First-principles data

1. ZrAg5 (P-62m, no. 189): GGA-PBEsol density of states within about 0.2 eV of the Fermi energy 0.623 states/eV per atom, G_Hill 40.17 GPa, Hill Young's modulus EH 108.7 GPa, elastic stiffness coefficient c11 202.3 GPa, elastic stiffness coefficient c12 108.7 GPa, elastic stiffness coefficient c13 73.62 GPa
2. FeOsRhGe (F-43m, no. 216): RPA@PBEsol (remark: doubtful: it includes the strain energy of another functional's geometry) E_form -0.09 eV/atom
3. MoO3-II (P21/m, no. 11), +3% biaxial strain in the (001) plane: rVV10 cell volume per atom 13.1 Å^3/atom; vs observed: unstrained MoO3 (Pnma): volume = 12.69 Å³/atom (diffraction)
4. MnAg8 (I4/mmm): r²SCAN (remark: not the ground state) ρ 9.869 g/cc, mean distance to the closest neighbouring atom 2.871 Å, cell parameter a 8.670 Å, c 4.109 Å, average Mn-site bond length (12 nearest neighbors) 2.882 Å
5. BaRu2BP (I4mm, no. 107): OFR2 theoretical electronic band gap 0.00 eV
6. Cs2NaCdF6 (Fm-3m, no. 225): AM05 density of states within about 0.2 eV of the Fermi energy 0.894 states/eV per atom
7. ScSbSeTe2 (C2/m, no. 12): r2SCAN+D3(BJ) ρ 5.537 g/cc, mean distance to the closest neighbouring atom 2.763 Å, cell parameter a 20.17 Å, b-axis lattice constant 4.044 Å, c 7.399 Å, conventional-cell β 95.28 deg
8. In2Al2N3P (Cm, no. 8): GGA-PBEsol E_form -0.45 eV/atom
9. HfZrTiTeSe5 (P1), on the lattice of HfZrTiTeS5: rVV10 softest optical mode frequency at q = 0 (negative if unstable) 66.51 cm⁻¹
10. Cd4Co (I4/m, no. 87), +2.25% biaxial strain in the (001) plane: vdW-DF3-opt2 (remark: doubtful) density of states within about 0.2 eV of the Fermi energy 0.479 states/eV per atom, ΔE vs. the undeformed cell -3.061 meV/atom, direction-averaged in-plane stress σip (positive for tension) -1.071 GPa
11. Cs2Ba2AsSb (P4mm): r²SCAN (remark: doubtful) reciprocal of the direction-averaged inverse hole effective mass 1.578 mₑ
12. CsOsF6 (R-3, no. 148), +3% uniaxial strain along [1-100]: GGA-PBEsol magnetic moment per atom 0.38 μB/atom
13. BaO (P63mc, no. 186): CAM-B3LYP theoretical lowest direct bandgap 6.701 eV; vs observed: BaO (NaCl type, Fm-3m): smallest direct gap = 3.98 eV (single crystal, 2 K, direct gap at X point)
14. ScBiO4 (C2/c, no. 15): r²SCAN softest optical mode frequency at q = 0 (negative if unstable) 80.94 cm⁻¹
15. TiW2 (Fd-3m): GGA-PBEsol resistivity ρ at 300 K 12.4 μΩ-cm
16. Pb5CdS5Se (P3m1, no. 156), +2% uniaxial strain along [0001], other dimensions held: r²SCAN ΔE vs. the undeformed cell 2.544 meV/atom, uniaxial normal stress (compression negative) 1.417 GPa
17. SeO2 (P212121, no. 19): GGA-PBEsol theoretical lowest direct bandgap 3.315 eV
18. InGa3P3Sb (P3m1, no. 156), -0.8% biaxial strain in the (11-20) plane: r2SCAN+D3(BJ)-ATM+SOC theoretical electronic band gap 0.00 eV
19. Be2Si2P3Sb (C2, no. 5): HISS+SOC cell volume per atom 18.1 Å^3/atom
20. CsKAs2O4 (C2, no. 5): r2SCANh theoretical lowest direct bandgap 3.852 eV
21. 2H-CuAlO2 (P63/mmc), +0.8% biaxial strain in the (10-10) plane: GGA-PBEsol softest optical mode frequency at q = 0 (negative if unstable) 78.48 cm⁻¹
22. TiTaCSi (Pmm2): HSE theoretical electronic band gap 0.00 eV
23. D019 Ni3Sn, +2.4% uniaxial strain along [1-100], other dimensions held: GGA-PBEsol density of states within about 0.2 eV of the Fermi energy 0.627 states/eV per atom, ΔE vs. the undeformed cell 6.370 meV/atom, uniaxial normal stress (compression negative) 6.546 GPa
24. SbNS2F6 (C2/m, no. 12), at 1 GPa: rVV10 (remark: without LO-TO splitting) maximum zone-center phonon frequency (no LO-TO splitting) 1476 cm⁻¹